Computed values

AgCu2S2TaTe2 (space group P2) | PET-OMat-S (machine-learned potential) | compression modulus: 30 GPa
1T-S2Sn, 2D slab, 3 layers | PBE+D3(BJ) | IP: 6.67 eV; vs observed: S2Sn (P-3m1): ionisation energy 6.54 eV
ordered InGa0.5Al0.5S3 (space group R3), Sn-on-In substitution (site 1 of 2), 1 in 6 | DFT (PBEsol) | a-axis length: 6.324 Å | lattice parameter c: 17.20 Å | mean distance between the dopant and its 6 nearest neighbours: 2.686 Å | relative change in volume per atom: 0.928 %
antifluorite K2PtCl6 (space group Fm-3m), (111) surface, 17.3 Å film | DFT (PBEsol) | electron affinity (EA): 4.85 eV
C3Si5, 2D slab | DFT-LDA | IP: 5.04 eV
bcc Fe (space group Im-3m), (001) surface, 18.4 Å film | DFT (PBE) | work function φ: 3.90 eV; vs observed: work function 4.67 eV ((001) face)
GaSe, 2D slab | DFT (PBEsol) | ΔH_f: -0.54 eV atom⁻¹
Ag2Cu2Al (space group R3m), (11-20) surface, 7.0 Å film | DFT (PBEsol) (remark: doubtful) | DOS within ~0.2 eV of E_F: 0.246 states/eV per atom
AlO3Sc (space group R3m), (11-20) facet, 11.2 Å film | DFT (PBEsol) | computed band-gap energy: 3.87 eV
AlAsGaN (space group P3m1), (11-20) facet, 8.8 Å film | PET-OMat-S (machine-learned potential) | surface energy σ: -0.10 J m-2
ordered Hf0.5Zr0.25Ti0.25S2 (space group P2/m) | r²SCAN+D3(BJ) | mixing enthalpy with respect to P-3m1 HfZrS4 and P-3m1 HfTiS4: 2.882 meV/atom
ordered In0.75Ga0.25Se0.75S0.25 (space group Cm), 2D slab, 2 layers | HSEsol (remark: doubtful) | IP: 6.01 eV